Calculated properties

Crystal; Symmetry; System; Theory; Remark; Result; experiment
La2PTe; R-3m; on the lattice of La2AsTe; r²SCAN+SOC; -; "electronic density of states near the Fermi level (within about 0.2 eV) 0.461 states/eV per atom; Fermi-surface average of v_F 4.942 10⁵ m/s"; -
RbNaCdF6; P312; -; WC; doubtful: a missing or small moment may come from starting with too little spin, or none; electronic density of states near the Fermi level (within about 0.2 eV) 1.220 states/eV per atom; -
MoCo2; Cmcm; at 15 GPa; DFT (PBEsol); -; electronic density of states near the Fermi level (within about 0.2 eV) 1.042 states/eV per atom; -
WC-type NbN; P-6m2; at 7.5 GPa; DFT (PBEsol); -; "electronic density of states near the Fermi level (within about 0.2 eV) 0.124 states/eV per atom; VRH shear modulus G 241.2 GPa; Young's modulus E in the Hill approximation 594.7 GPa; elastic tensor component C11 648.0 GPa; elastic tensor component C12 247.7 GPa; elastic tensor component C13 172.7 GPa"; "NbN (hexagonal epsilon-NbN, P63/mmc) at ambient pressure: shear modulus 200.5 GPa (ceramic, 300 K, ultrasonic interferometry); NbN (hexagonal) at ambient pressure: Young's modulus 480 GPa"
Mn3N; P6_322; -; PBEsol+SOC; not the ground state; "electronic density of states near the Fermi level (within about 0.2 eV) 1.273 states/eV per atom; largest local spin magnetic moment μ_spin 0.845 μB; largest orbital moment magnitude on any atom 0.008 μB"; -
Ca3ZnAl3Ga2; P-62m; on the lattice of Ca3ZnAl3Sn2; DFT-LDA; -; electronic density of states near the Fermi level (within about 0.2 eV) 0.504 states/eV per atom; -
ZrPtSSe3; P3m1; +0.75% biaxial strain in the (0001) plane; rVV10; -; "electronic density of states near the Fermi level (within about 0.2 eV) 0.131 states/eV per atom; E_strain 1.187 meV per atom; avg. in-plane stress (+ = tension) 1.069 GPa"; -
HfTaCSb; P6_3mc; -; DFT (PBEsol); -; "electronic density of states near the Fermi level (within about 0.2 eV) 0.311 states/eV per atom; VRH shear modulus G 96.40 GPa; Young's modulus E in the Hill approximation 244.5 GPa; elastic tensor component C11 267.9 GPa; elastic tensor component C12 118.9 GPa; elastic tensor component C13 127.2 GPa"; -
WTa2VC3; R3m; -; DFT (PBEsol); -; "electronic density of states near the Fermi level (within about 0.2 eV) 0.427 states/eV per atom; VRH shear modulus G 140.1 GPa; Young's modulus E in the Hill approximation 364.5 GPa; elastic tensor component C11 543.5 GPa; elastic tensor component C12 163.7 GPa; elastic tensor component C13 208.3 GPa"; -
Si4GeSn3; R3; -; rMS-RPBEl; -; electronic density of states near the Fermi level (within about 0.2 eV) 0.273 states/eV per atom; -
ScHf2Rh3; P4/mmm; -; TM; -; electronic density of states near the Fermi level (within about 0.2 eV) 0.738 states/eV per atom; -
RhZn2Ga; P4/mmm; -; hybrid DFT (HSE06); -; "electronic density of states near the Fermi level (within about 0.2 eV) 0.309 states/eV per atom; Fermi-surface average of v_F 9.765 10⁵ m/s"; -
delta′-Ti2N; -; -; rSCAN; -; electronic density of states near the Fermi level (within about 0.2 eV) 0.419 states/eV per atom; -
Ti3AuN; Pm-3m; +3% biaxial strain in the (001) plane, other dimensions held; hybrid DFT (HSE06); -; "electronic density of states near the Fermi level (within about 0.2 eV) 0.347 states/eV per atom; spin polarization near the Fermi level 27.75 %; largest local spin magnetic moment μ_spin 0.516 μB; E_strain 9.051 meV per atom; avg. in-plane stress (+ = tension) 9.347 GPa"; -
BaCdAl; I4/mmm; on the lattice of BaMgAl; WC; -; electronic density of states near the Fermi level (within about 0.2 eV) 0.658 states/eV per atom; -
Au2Pd2In; C2/m; on the lattice of Au2Cu2In; r²SCAN+SOC; -; electronic density of states near the Fermi level (within about 0.2 eV) 0.332 states/eV per atom; -
NiAl4; R-3m; -; hybrid DFT (HSE06); -; electronic density of states near the Fermi level (within about 0.2 eV) 0.316 states/eV per atom; -
EuPtSn2Si; I4mm; -; hybrid DFT (HSE06); -; "electronic density of states near the Fermi level (within about 0.2 eV) 0.224 states/eV per atom; spin polarization near the Fermi level 3.07 %; VRH shear modulus G 40.19 GPa; Young's modulus E in the Hill approximation 103.5 GPa; elastic tensor component C11 131.2 GPa; elastic tensor component C12 46.26 GPa"; -
Co4Rh; I4/m; +1% biaxial strain in the (001) plane; DFT (r2SCAN); -; "electronic density of states near the Fermi level (within about 0.2 eV) 0.774 states/eV per atom; spin polarization near the Fermi level -63.17 %; largest local spin magnetic moment μ_spin 2.021 μB; E_strain 1.230 meV per atom"; -
ScPdCdZn; F-43m; on the lattice of ScPdAuZn; HSE03+SOC; -; "electronic density of states near the Fermi level (within about 0.2 eV) 0.478 states/eV per atom; Fermi-surface average of v_F 6.297 10⁵ m/s"; -
ScGeSbTe4; R3m; -; DFT-LDA; -; electronic density of states near the Fermi level (within about 0.2 eV) 0.125 states/eV per atom; -
Ti3In2; R-3m; -; PBEsol+SOC; -; "electronic density of states near the Fermi level (within about 0.2 eV) 0.959 states/eV per atom; largest local spin magnetic moment μ_spin 0.652 μB; largest orbital moment magnitude on any atom 0.020 μB"; -
AuIn; P6_3/mmc; -; MS2; -; "electronic density of states near the Fermi level (within about 0.2 eV) 0.415 states/eV per atom; Fermi-surface average of v_F 10.28 10⁵ m/s"; -
TiRu2; Fd-3m; on the lattice of TiCo2; hybrid DFT (HSE06); -; electronic density of states near the Fermi level (within about 0.2 eV) 0.742 states/eV per atom; -
Y2Mn2FeCoGe4; C222; -; optB88-vdW; -; "electronic density of states near the Fermi level (within about 0.2 eV) 0.566 states/eV per atom; spin polarization near the Fermi level -1.79 %; largest local spin magnetic moment μ_spin 2.729 μB"; -
YMgPd6; P4/mmm; -; DFT (r2SCAN); -; electronic density of states near the Fermi level (within about 0.2 eV) 0.841 states/eV per atom; -
Rb2WOCl5; I4mm; +1.5% uniaxial strain along [001], other dimensions held; r²SCAN+D3(BJ); -; "electronic density of states near the Fermi level (within about 0.2 eV) 0.424 states/eV per atom; E_strain 0.445 meV per atom; uniaxial normal stress (compression negative) 0.365 GPa"; -
NiAu3; P4/mmm; -; WC; -; electronic density of states near the Fermi level (within about 0.2 eV) 0.644 states/eV per atom; -
NbTi2; Fd-3m; on the lattice of NbV2; PBEsol+SOC; -; electronic density of states near the Fermi level (within about 0.2 eV) 1.722 states/eV per atom; -
BaAlZn2Ga2; P-3m1; -; r²SCAN+SOC; doubtful; electronic density of states near the Fermi level (within about 0.2 eV) 0.448 states/eV per atom; -
YFeAl2; Cmcm; -; DFT (r2SCAN); -; "electronic density of states near the Fermi level (within about 0.2 eV) 0.560 states/eV per atom; spin polarization near the Fermi level -35.28 %; largest local spin magnetic moment μ_spin 2.421 μB"; -
SrCuGe; P63/mmc; +1.6% biaxial strain in the (11-20) plane; DFT (PBEsol); -; "electronic density of states near the Fermi level (within about 0.2 eV) 0.742 states/eV per atom; E_strain 3.027 meV per atom; avg. in-plane stress (+ = tension) 1.385 GPa"; -